DFT results

Task: estimate the PBEsol+D3 result for delafossite AlCuO2 in No. 166.
Answer: volume 9.8 Å3/atom
When it is measured, the volume is 10.04 Å³/atom (diffraction).

Task: estimate the PBEsol result for orthorhombic SnIn2CuAu4 in No. 25.
Answer: volume 19.4 Å3/atom

Q: What does PBE give for HfGe2SiO8 in P2 (remark: without LO-TO splitting)?
A: The highest-frequency Γ mode without LO–TO splitting is 801 cm⁻¹.

Q: What does PBEsol give for tetragonal Pd2CoRuSi8 in No. 99 (-3% biaxial strain in the (001) plane)?
A: The volume is 14.4 Å3/atom.

Q: What does rSCAN give for tetragonal Ni2Pt3Fe5 in No. 123 (remark: doubtful: it includes the strain energy of another functional's geometry)?
A: The formation energy is -0.19 eV atom⁻¹.

Task: estimate the PBE result for Sn2Ge2SeTe3 in Cm (+1.5% uniaxial strain along [001]) (remark: doubtful: the gap is so narrow that the bands may be inverted).
Answer: hole effective mass mh* harmonically averaged over directions 0.365 m_0

Task: estimate the PBE result for monoclinic Ti2BaO5 in No. 12 (+3% biaxial strain in the (001) plane, other dimensions held).
Answer: average nearest-neighbor distance 2.019 Å, min. O–1NN distance 1.737 Å and largest O–ligand distance in the first coordination shell 2.225 Å

Task: estimate the PBE+D3(BJ) result for hexagonal WSeS in No. 187.
Answer: volume 18.6 Å3/atom

Task: estimate the r2SCAN result for rutile TiO2 in No. 136 (+4.5% shear strain between [001] and [100]).
Answer: hole effective mass mh* harmonically averaged over directions 2.745 m_0, ΔE vs. the undeformed cell 8.491 meV per atom and tangential stress 5.773 GPa
As measured, unstrained TiO2 (anatase, I41/amd) has a hole mass of 0.8 m_e.

Q: What does PBE give for bunsenite (NiO) (remark: not the ground state)?
A: The ρ is 6.635 g/cm³.
In the lab, NiO (Fm-3m) shows a density of 6.8 g/cm³ (crystallised).

Q: What does PBEsol give for monoclinic Al3GaN4 in No. 6 (+2% biaxial strain in the (010) plane, other dimensions held)?
A: The average nearest-neighbor distance is 1.921 Å, the min. N–1NN distance is 1.910 Å and the largest N–ligand distance in the first coordination shell is 1.989 Å.

Task: estimate the PBEsol result for rhombohedral NbNa2NO6 in No. 155 (at 2.5 GPa).
Answer: relative change in volume ΔV/V0 -8.795 %

Task: estimate the PET-OMat-S (machine-learned potential) result for monoclinic Ni2IrPtSi4 in No. 6 (remark: without LO-TO splitting).
Answer: highest-frequency Γ mode without LO–TO splitting 406 cm⁻¹

Q: What does PBE give for MgCd2HgSe4 in Amm2 (remark: without LO-TO splitting)?
A: The highest-frequency Γ mode without LO–TO splitting is 263 cm⁻¹.

Q: What does PBE give for Zn2SeTe in P3m1?
A: The compression modulus is 49 GPa.

Task: estimate the r2SCAN result for cubic Co2Si in No. 225 (spins ferromagnetic) (remark: doubtful).
Answer: average DOS within approximately ±0.4 eV of the Fermi level 1.107 states/eV per atom and spin polarization P close to the Fermi level -59.52 %